r2SCAN gives ZrTiGe₂ (zirconium titanium germanide) (space group Pmn2₁, orthorhombic) a calculated VBM–CBM gap of 0.00 eV. optB86b-vdW gives ScTaAlAs (scandium tantalum aluminum arsenide) (space group Pm, monoclinic) a calculated VBM–CBM gap of 0.00 eV. PBE+D3 predicts that InAlPBr (space group Pm, monoclinic) (2/2 SL) has a calculated VBM–CBM gap of 0.89 eV. optB88-vdW gives a 2D sheet of Ga₂SeS (2L, θ = 180°, Se atop Ga) a calculated VBM–CBM gap of 1.51 eV. r2SCAN gives intermetallic PdAuSn₈ (space group C222, orthorhombic) a calculated VBM–CBM gap of 0.00 eV. LDA gives TaAs2 (space group C2/m) a calculated VBM–CBM gap of 0.00 eV. rSCAN predicts that CdHgSe₂ (cadmium mercury selenide) (space group P3m1, trigonal) (4/4 SL) has a calculated VBM–CBM gap of 0.00 eV. PBEsol+D4 gives a 2D sheet of InGaTe₂ (indium gallium telluride) (parallel bilayer, Te-on-Ga stacking) a calculated VBM–CBM gap of 0.76 eV. r2SCAN predicts that TiCrN₂ (titanium chromium nitride) (space group P4/mmm, tetragonal) (1/1 SL) has a calculated VBM–CBM gap of 0.00 eV. PBE0 predicts that In₆As₄SbP (space group P3m1, trigonal) (1/1 SL) has a calculated VBM–CBM gap of 0.51 eV. TASK predicts that GaAlN₂ (gallium aluminum nitride) (space group P3m1, trigonal) has a calculated VBM–CBM gap of 4.41 eV. Measurements on ZrSSe (alloy, P-3m1) find a band gap of 1.32 eV (optical absorption). HSE06 predicts that ZrSSe (space group I2₁2₁2₁, orthorhombic) has a calculated VBM–CBM gap of 2.55 eV. r2SCAN gives InAlSb₂ (indium aluminum antimonide) (space group P3m1, trigonal) a calculated VBM–CBM gap of 0.84 eV. As measured, Sn (α (gray tin), Fd-3m) has a band gap of 0.0 eV (zero-gap). revPBE predicts that simple hexagonal Sn has a calculated VBM–CBM gap of 0.00 eV. HSE06@PBE predicts that CsRbO₂ (cesium rubidium oxide) (space group Pmmm, orthorhombic) (2/2 SL) has a calculated VBM–CBM gap of 3.48 eV. LDA predicts that a 2D sheet of SbBiSeTe₂ has a calculated VBM–CBM gap of 0.69 eV. HSE06 gives a 2D sheet of InTe (indium telluride) (bilayer, 180° twist, Te on top of Te) a calculated VBM–CBM gap of 1.86 eV. PBEsol gives Ti₃Ta₃BSi₂ (space group P6̄2m, hexagonal) (1/1 SL) a calculated VBM–CBM gap of 0.00 eV. HSE06@PBE predicts that RbNaLi₂Se₄ (rubidium sodium lithium selenide) (space group P6̄m2, hexagonal) (3/3 SL) has a calculated VBM–CBM gap of 1.40 eV. As measured, TaLiO3 (R3c) has a band gap of 4.7 eV. HSE06 gives LiNbO3-type TaLiO₃ a calculated VBM–CBM gap of 5.37 eV. B3PW91 predicts that PbHgSTe (space group P3m1) has a calculated VBM–CBM gap of 0.87 eV. RPBE gives Sc2TaNbO8 (space group Cmmm) (1 + 1 superlattice) a calculated VBM–CBM gap of 2.27 eV. Measurements on Al0.5In0.5N (alloy, wurtzite, P63mc) find an optical gap of 2.56 eV (film, sputtered on sapphire, degenerate n-type 10^20-10^21 cm-3, Burstein-Moss shifted). LDA predicts that AlInN₂ (aluminum indium nitride) (space group R3̄m, rhombohedral) has a calculated VBM–CBM gap of 1.54 eV. PBE predicts that a 2D sheet of MoTe₂ (molybdenum telluride) (parallel-stacked bilayer, Te on top of Te) has a calculated VBM–CBM gap of 1.09 eV. LDA gives a 2D sheet of GeC (parallel-stacked bilayer, C on top of C) a calculated VBM–CBM gap of 1.38 eV. PBEsol gives intermetallic Pt₂Pd₃ (space group Immm, orthorhombic) a calculated VBM–CBM gap of 0.00 eV. PBE predicts that Si2N2O (space group Cmc21) has a calculated VBM–CBM gap of 4.88 eV. r²SCAN+rVV10 gives a 2D sheet of WSeTe (2L, θ = 180°, Se atop Te) a calculated VBM–CBM gap of 0.73 eV. HSE06 gives a 2D sheet of WSe₂ (tungsten selenide) (remark: doubtful: the step to a band edge, which was taken from another method's bands, may not hold here) a calculated VBM–CBM gap of 2.23 eV. vdW-DF-C09 predicts that GaAlB₄N₆ (space group Pm, monoclinic) (2/2 SL) has a calculated VBM–CBM gap of 2.76 eV. HSE06@PBE predicts that Cd3ZnTe2Se2 (space group Pm) has a calculated VBM–CBM gap of 1.21 eV. PBE+D3(BJ) predicts that InTlK₂O₂Se₂ (space group Pmm2, orthorhombic) (2/2 SL) has a calculated VBM–CBM gap of 0.00 eV.